Sr2SiO4 (No. 139), in the unit cell of Ca2SiO4 | r2SCAN (remark: without LO-TO splitting) | top optical phonon 749 cm-1
Fr2RbBiH5F (No. 107) | HSE12 | mean electron mass 0.49 m_e
ordered W0.5Mo0.5Rh (No. 47) | PET-OMat-S (machine-learned potential) | energy of formation -0.2 eV/atom
K2ThCu2S4 (C2/m) | r2SCAN | volume 23 Å³/atom
intermetallic ScRhNi2 (No. 123), in the unit cell of ScRhPt2 | r2SCAN | mean distance to the nearest neighbour 2.776 Å | mean distance from the Ni site to its 12 nearest neighbours 2.793 Å
LiNbO3-type MgTiO3 (No. 161) | PET-OMAD-S (machine-learned potential) (remark: without LO-TO splitting) | top optical phonon 772 cm-1; vs measured: MgTiO3 (R-3): highest zone-centre phonon 714 cm⁻¹ (powder, 293 K, Raman spectroscopy)
intermetallic MnIrRhSn (No. 47), in the unit cell of MnCoIrSn | WC | density of states within about 0.2 eV of the Fermi level 0.639 states/eV per atom | mean Fermi velocity 3.379 10⁵ m/s | spin polarisation near the Fermi level 31.45 % | largest spin moment on one atom 3.473 μB
MgCdSi2As4 (I-4) | PET-OMAD-S (machine-learned potential) | bulk modulus 63 GPa
PtFe2Pd (P4/mmm) | TPSS (remark: doubtful: it includes the strain energy of another functional's geometry) | energy of mixing from PtPd3 and PtFe3 in the Pm-3m structure -102.7 meV/atom
calcium cadmium zinc telluride CaCd2Zn2Te5 (No. 160), +0.75% strain applied along the [0001] axis | r2SCAN+rVV10 | energy relative to the unstrained cell 0.355 meV/atom | uniaxial stress, positive in tension 0.455 GPa
intermetallic CoNi3Cu2 (No. 10) | PBEsol | volume 11 Å³/atom
ZnAsSe2S (No. 2) | r2SCAN+D3(BJ) | volume 23 Å³/atom
La2NiPdMn2Ge4 (No. 21) | PBEsol | energy of formation -0.6 eV/atom
ordered TaNi2Al1.5Ga1.5 (No. 139), in the unit cell of V2Ni4Al3Ga3 | MACE-MPA-0 (machine-learned potential) (remark: without LO-TO splitting) | top optical phonon 345 cm-1
lithium cadmium gallium selenide LiCd2GaSe4 (No. 82) | LDA (remark: doubtful: it includes the strain energy of another functional's geometry) | energy of formation -0.7 eV/atom
intermetallic ZrRuPdGa (No. 119) | HSE06 | lowest optical phonon at the zone centre (negative if imaginary) 139.7 cm⁻¹
intermetallic Ir3PtGa4 (No. 123) | r2SCAN | volume 14 Å³/atom
ordered In0.25Al0.75As (No. 215) | mBJ | theoretical band gap 2.1 eV
Sn3Ge2Si7 (No. 8) | PBEsol | density of states within about 0.4 eV of the Fermi level 0.131 states/eV per atom | shear modulus (Hill average) 38.01 GPa | Young's modulus (Hill average) 96.63 GPa | Poisson's ratio (Hill average) 0.271 | Vickers hardness (empirical estimate) 5.739 GPa | longitudinal speed of sound in a polycrystal 5.429 km/s
lithium nickel phosphide LiNi2P2 (No. 139) | PET-OMat-S (machine-learned potential) (remark: without LO-TO splitting) | top optical phonon 483 cm-1
Sn3Si6C (No. 44), at 4 GPa | PBEsol | density of states within about 0.2 eV of the Fermi level 0.140 states/eV per atom
BaGa4Ge3 (P4/mmm) | HSE06 | density of states within about 0.2 eV of the Fermi level 0.230 states/eV per atom
ordered Mg0.5Hg0.25Zn0.25Te0.5S0.5 (No. 42) | vdW-DF2 | volume 30 Å³/atom
B2 CoGa, -1% strain applied along the [001] axis | WC | theoretical band gap 0.0 eV